Computed values

tetragonal BaN4SrTi2 (#99) by DFT (r2SCAN) -> volume per atom 15 A^3/atom
hexagonal AgAsCa (#186) by DFT (r2SCAN) -> volume per atom 22 A^3/atom [expt.: AgAsCa (P-62m): volume 21.32 Å³/atom (diffraction)]
rhombohedral As2In5NP2 (#160), at 1 GPa by hybrid DFT (HSE06) -> volume per atom 24 A^3/atom
orthorhombic MoN2Ti3 (#44) by DFT (r2SCAN) -> volume per atom 12 A^3/atom
orthorhombic ordered Sn0.25Si0.75O2 (#65) by DFT (r2SCAN) -> volume per atom 9 A^3/atom
trigonal Al2AsBi2In (#156) by optB86b-vdW -> volume per atom 31 A^3/atom
monoclinic CdHgMg2Te6Zn2 (#3), +2.4% biaxial strain in the (001) plane by PET-OMat-S (machine-learned potential) -> volume per atom 31 A^3/atom
Al3SbSe2 (Immm), at 0.5 GPa by hybrid DFT (HSE06) -> volume per atom 21 A^3/atom